Compound	Space group	Method	Result	observed
C₆H₁₁O₅N	P1	r2SCAN+rVV10	nearest-neighbour H–O distance 0.98 Å; nearest-neighbour H–N distance 1.04 Å; nearest-neighbour C–H distance 1.09 Å; nearest-neighbour C–O distance 1.25 Å	-
Ba5Cd2Sb4O2	C2/m	r2SCAN+rVV10	cell volume per atom 29 Å³/atom	volume = 29.47 Å³/atom (200 K, diffraction)
SrAuAl	P6₃/mmc	DFT-r2SCAN	plasma frequency 5.58 eV; RMS Fermi velocity 7.01 ×10⁵ m/s; resistivity–mean free path product (ρλ) 12.0 ×10⁻¹⁶ Ω m²; minimum plasma energy ħω_p 4.88 eV; maximum plasma energy ħω_p 5.91 eV; ρ × λ (best axis) 11.3 ×10⁻¹⁶ Ω m²	-
NaLaRu₂O₈	P1	DFT-r2SCAN	energy above the convex hull 42 meV/atom; energy of cohesion 5.05 eV atom⁻¹; ρ_calc 5.11 g/cc	-
AgNbS₂	P6₃/mmc	DFT-r2SCAN	density of electronic states at ε_F 0.086 per eV per atom	-
NiH2F6	C2/c	r2SCAN+U shifted to the HSE06 gap	refractive index at 589 nm at 18° to the c axis 1.36; refractive index along the b axis at 589 nm 1.42; refractive index at 589 nm in a direction 36° from the a axis 1.49	-
sodium rhodizonate (NaC₃O₃)	-	DFT-r2SCAN	ΔE_f -1.0 eV atom⁻¹	-
Ba4Np3S10	I4/mmm	r2SCAN+rVV10	energy separation to the next valence band of the same spin 0.00 eV	-
Y₆Ge₂TeS₃	C2/m	DFT-r2SCAN	cell volume per atom 24 Å³/atom	-
C₁₁H₁₄O₄	P2₁	r2SCAN+rVV10	slope of E_g versus pressure -45.7 meV/GPa; calculated band-gap deformation potential dE_g/d ln V 0.78 eV; calculated dE_g^dir/d ln V 0.62 eV; incompressibility K 17.1 GPa	-
Hf₇N₈	P1̄	DFT-r2SCAN	45 component of the elastic stiffness tensor in Voigt notation 16.9 GPa; 46 component of the elastic stiffness tensor in Voigt notation -6.5 GPa; 56 component of the elastic stiffness tensor in Voigt notation 4.9 GPa	-
KMgPuCl₆	P3̄1c	r2SCAN+rVV10	energy separation to the next valence band of the same spin 0.00 eV; energy separation between the spin-up and spin-down valence-band maxima 2.53 eV	-
SrCuMnS₃	P2₁/m	DFT-r2SCAN	ΔE_f -1.2 eV atom⁻¹	-
La₁₀Ga₃Bi₃	P6̄2m	DFT-r2SCAN	450 nm reflectance 43 %; 550 nm reflectance 46 %; 633 nm reflectance 50 %; 650 nm reflectance 51 %	-
rock-salt RbBr	Fm-3m	r2SCAN+rVV10	energy above the convex hull 0.0 meV/atom; energy of cohesion 3.14 eV atom⁻¹; ρ_calc 3.42 g/cc	cohesive energy = 3.05 eV per atom, density = 3.358 g/cm³ (273 K)
RbCuUS4	P-1	DFT-r2SCAN	CBM effective mass 7.80 m0	-